| compound | space group | system | functional | remark | result | experimental value |
|---|---|---|---|---|---|---|
| L12 Mn3Ge | #221 | -2% biaxial strain in the (001) plane | DFT (PBEsol) | - | density of states N(E) averaged over approximately EF ± 0.2 eV 1.067 states/eV per atom; mean magnitude of the group velocity on the Fermi surface 1.963 10⁵ m/s; spin polarization near the Fermi level 58.92 %; max. atomic spin moment ms 1.696 μ_B; strain energy 4.937 meV per atom; ⟨σ∥⟩ (tension positive) -3.953 GPa | unstrained Mn3Ge (Pm-3m): ordered moment = 0.87 μB (powder, for Mn, saturation magnetisation per Mn) |
| Cu2PtIn | #139 | - | DFT-LDA | - | density of states N(E) averaged over approximately EF ± 0.2 eV 0.332 states/eV per atom; mean magnitude of the group velocity on the Fermi surface 10.28 10⁵ m/s | - |
| Sc6Ga2C | #225 | - | SCAN | doubtful: the average over energy may be far from the value at the Fermi level itself, and can even change the other way | density of states N(E) averaged over approximately EF ± 0.2 eV 0.845 states/eV per atom | - |
| ZrAgSn | #216 | - | DFT (PBEsol) | - | density of states N(E) averaged over approximately EF ± 0.2 eV 0.649 states/eV per atom; mean magnitude of the group velocity on the Fermi surface 4.415 10⁵ m/s; isotropic shear modulus μ (Hill approximation) 32.99 GPa; Young's modulus E in the Hill approximation 89.64 GPa; elastic constant C11 136.7 GPa; elastic constant C12 90.29 GPa | - |
| BaZn2Ni | #160 | - | hybrid DFT (HSE06) | - | density of states N(E) averaged over approximately EF ± 0.2 eV 0.546 states/eV per atom; mean magnitude of the group velocity on the Fermi surface 5.439 10⁵ m/s | - |
| MoP | #187 | -3% biaxial strain in the (11-20) plane | DFT (r2SCAN) | - | density of states N(E) averaged over approximately EF ± 0.2 eV 0.399 states/eV per atom; mean magnitude of the group velocity on the Fermi surface 6.081 10⁵ m/s; strain energy 40.19 meV per atom; ⟨σ∥⟩ (tension positive) -15.10 GPa | - |
| ZrHf2SSe5 | #156 | on the lattice of ZrPt2SSe5 | rVV10 | - | density of states N(E) averaged over approximately EF ± 0.2 eV 0.132 states/eV per atom | - |
| PtLiZn | #107 | - | DFT (PBEsol) | - | density of states N(E) averaged over approximately EF ± 0.2 eV 0.260 states/eV per atom; mean magnitude of the group velocity on the Fermi surface 7.304 10⁵ m/s; orientationally averaged unscreened plasma frequency 6.047 eV; intraband plasma frequency ωp (E ∥ ab) 5.226 eV; free-carrier plasma energy in the c direction 7.420 eV; product of resistivity and electron mean free path, averaged over directions 12.61 10⁻¹⁶ Ω m² | - |